First-principles data

With PBEsol, we obtain for AlB2-type TiB$_2$ a volume of 8.4 Å³/atom. In experiments on it, the volume is 8.55 Å³/atom (diffraction).

With PW91, we obtain for B1 MgS (P = 5 GPa) a volume of 16.9 Å³/atom. When MgS (Fm-3m) at ambient pressure is measured, the volume is 17.61 Å³/atom (diffraction).

Calculations on defect chalcopyrite CdGa$_2$Te$_4$ [I-4] with PBE+D4 yield a volume of 31.7 Å³/atom. In the lab, it shows a volume of 31.32 Å³/atom (diffraction).

With rSCAN, we obtain for zinc blende InP a volume of 25.7 Å³/atom. When InP (F-43m) is measured, the volume is 25.03 Å³/atom (diffraction).

Calculations on rock salt CaTe with r2SCAN yield a volume of 32.5 Å³/atom. Experimentally, CaTe (Fm-3m) has a volume of 31.93 Å³/atom (diffraction).

Calculations on rock salt SrTe [Fm-3m] (under biaxial strain of -0.8% in the (001) plane) with WC yield a volume of 35.4 Å³/atom.

Calculations on rock salt RbBr (P = 3 GPa) with PBEsol yield a volume of 34.6 Å³/atom. Measurements on RbBr (Fm-3m) at ambient pressure find a volume of 40.65 Å³/atom (diffraction).

With r2SCAN, we obtain for rock salt SrS [Fm-3m] a volume of 27.7 Å³/atom. Measurements on it find a volume of 27.27 Å³/atom (diffraction).

With PBE, we obtain for Na$_4$HI$_3$ [Pm-3m] a volume of 32.0 Å³/atom.

Calculations on Nowotny–Juza LiCdAs with PBEsol yield a volume of 20.3 Å³/atom.

With PBE, we obtain for Nb [Im-3m] a volume of 18.2 Å³/atom. Experiment gives it a volume of 18.56 Å³/atom (diffraction).

Calculations on 2H-CuInO$_2$ [P6$_3$/mmc] with AM05 yield a volume of 13.9 Å³/atom. Measurements on CuInO2 (R-3m) find a volume of 13.60 Å³/atom (diffraction).

Calculations on defect chalcopyrite HgGa$_2$Se$_4$ with LDA yield a volume of 24.5 Å³/atom.

With PBEsol, we obtain for CuAu-ordered GaAlAs$_2$ a volume of 22.8 Å³/atom.

Calculations on NiAs-type ScTe (+1.2% uniaxial strain parallel to [0001]) with r2SCAN yield a volume of 25.7 Å³/atom.

With r2SCAN, we obtain for CaScSiH [P-6m2] a volume of 19.3 Å³/atom.

With WC, we obtain for zinc blende ZnTe a volume of 28.8 Å³/atom. Experiment gives ZnTe (F-43m) a volume of 28.08 Å³/atom (diffraction).

Calculations on Sr$_4$SO$_3$ [Pm-3m] with PBE yield a volume of 20.7 Å³/atom.

Calculations on Sn [Fm-3m] with PBEsol yield a volume of 26.6 Å³/atom. In experiments on Sn (I41/amd), the volume is 27.06 Å³/atom (298 K, diffraction).

With LDA, we obtain for PbMgSeTe [R3m] a volume of 26.1 Å³/atom.

With PET-MAD-S 1.6 (machine-learned potential), we obtain for stishovite (SiO$_2$) (+1% uniaxial strain parallel to [110]) a volume of 7.9 Å³/atom. In experiments on unstrained SiO2 (P42/mnm), the volume is 7.79 Å³/atom (diffraction).

Calculations on rutile GeO$_2$ (P = 8 GPa) with PBE yield a volume of 9.4 Å³/atom. Experimentally, GeO2 (P42/mnm) at ambient pressure has a volume of 9.26 Å³/atom (diffraction).

With PET-OMAD-S (machine-learned potential), we obtain for KYS$_2$ [R-3m] a volume of 25.0 Å³/atom. When KYS2 (R-3m) is measured, the volume is 25.54 Å³/atom (293 K, diffraction).

Calculations on antifluorite K$_2$Te with PBEsol yield a volume of 44.3 Å³/atom. In the lab, K2Te (Fm-3m) shows a volume of 45.15 Å³/atom (diffraction).